Formula & Space group & Case & Method & Remark & Calculated E_gap [eV] & measured \\
\hline
ordered Sn0.5Si0.5O2 & P63mc & on the lattice of GeSiO4 & PBEsol & - & 4.4 & - \\
YCd4SbO4 & P4/mmm & on the lattice of YCd4AsO4 & HSE06 & - & 1.0 & - \\
GeZnSSe & P-6m2 & on the lattice of SnZnSSe & HSEsol & doubtful: the step to a band edge, which was taken from another method's bands, may not hold here & 0.6 & - \\
In2AlPSb2 & P3m1 & at 2 GPa & B3PW91 & - & 0.3 & - \\
BiRu2AsO6 & R3 & at 3 GPa & PBEsol0 & - & 0.0 & - \\
CdS & P63mc & - & HSE06@PBE & - & 1.9 & CdS (phase not stated): band gap 2.42 eV (direct, bulk) \\
Nb2CN & P4/nmm & -1.6% uniaxial strain along [001] & LDA & - & 0.0 & - \\
cubic MgO2 & - & - & PBE & - & 3.8 & MgO2 (Pa-3): optical gap 4.41 eV (nanostructure, UV-Vis absorption) \\